crystal	space group	system	functional	remark	maximum zone-center phonon frequency (no LO-TO splitting) [1/cm]	lab value
GdInO₃ (gadolinium indate)	R3̄c, #167	-	r2SCAN meta-GGA	without LO-TO splitting	651	GdInO3 (P63cm): highest zone-centre phonon = 607 cm⁻¹ (powder, Raman scattering)
Pb₆ZnS₂Se₅	R3m, #160	-	DFT (PBEsol)	without LO-TO splitting	245	-
MgPb₂SnSe₄	C2/m, #12	at 1 gigapascals	PET-OMat-S (machine-learned potential)	without LO-TO splitting	191	-
Cd₄SnTe₅	R3m, #160	cell parameters taken from Cd₄ZnTe₅	r2SCAN meta-GGA	without LO-TO splitting	174	-